Simulation summary

formula	space group	case	observed	theory	remark	result
SiBiSe3	R-3, no. 148	-	-	HSE06+D3	-	theoretical smallest direct gap 1.469 eV
ilmenite-type MgSnO3	R-3	-	-	hybrid DFT (HSE06)	-	theoretical smallest direct gap 4.795 eV
Rb3VTe4	I-43m	-	-	vdW-DF3-opt2	-	volume 40.0 Å³/atom
Nb	Pm-3n, no. 223	-	-	hybrid DFT (HSE06)	-	density of states within about 0.2 eV of the Fermi level 0.781 states/eV per atom
SrPdIn	P-62m, no. 189	-	-	AM05	-	energy of formation -0.59 eV/atom
ordered Nb0.375Ta0.625	P4/mmm, no. 123	-	-	DFT (r2SCAN)	doubtful	reflectance at 589 nm 42.81 %
HfTaS2Se2	C2/m	-1.5% biaxial strain in the (100) plane	-	r²SCAN+D3(BJ)	-	density of states within about 0.2 eV of the Fermi level 0.325 states/eV per atom; energy relative to the unstrained cell 5.854 meV/atom; mean in-plane stress, positive in tension -2.828 GPa
BaVSe2H	P4/mmm, no. 123	-	-	DFT-PBEsol	not the ground state	volume 20.3 Å³/atom
LiIn3	Pm-3m, no. 221	-	-	DFT (r2SCAN)	-	bulk modulus 41 GPa
Na2LiAg3C6	R32, no. 155	-	-	PET-OMat-S+D3(BJ) (machine-learned potential)	-	elastic constant C44 1.56 GPa; Poisson's ratio (Hill average) 0.305
YSc2Hf3N6	C2/m	-	-	DFT (r2SCAN)	-	shortest distance from N to its first shell of neighbours 2.199 Å; longest distance from N to its first shell of neighbours 2.365 Å
ScSnN	P-6m2, no. 187	-	-	PET-MAD-S 1.6 (machine-learned potential)	-	lowest optical phonon at the zone centre (negative if imaginary) -87.39 cm⁻¹
Ag5Al2	C2/c, no. 15	-	-	DFT (r2SCAN)	-	lattice constant a 12.71 Å; lattice constant b 4.973 Å; lattice constant c 7.377 Å; density 8.480 g/cm³; mean distance to the nearest neighbour 2.785 Å; β of the conventional cell 94.31 °
ThCuPO	P4/nmm, no. 129	-	a = 3.894 Å	DFT (r2SCAN)	-	lattice constant a 3.893 Å; lattice constant c 8.305 Å; density 9.039 g/cm³; mean distance to the nearest neighbour 2.392 Å; shortest distance from P to its first shell of neighbours 2.396 Å; longest distance from P to its first shell of neighbours 2.396 Å
CuGaSi2O6	R3, no. 146	(0001) biaxial strain, ε = +2%	-	DFT (LDA)	-	volume 8.9 Å³/atom
RuGaCl6	R-3, no. 148	(0001) biaxial strain, ε = -1.5%	-	PBEsol+DMFT	-	largest lasting moment of a d shell in the paramagnet 0.893 μB; largest instantaneous moment of a d shell 1.459 μB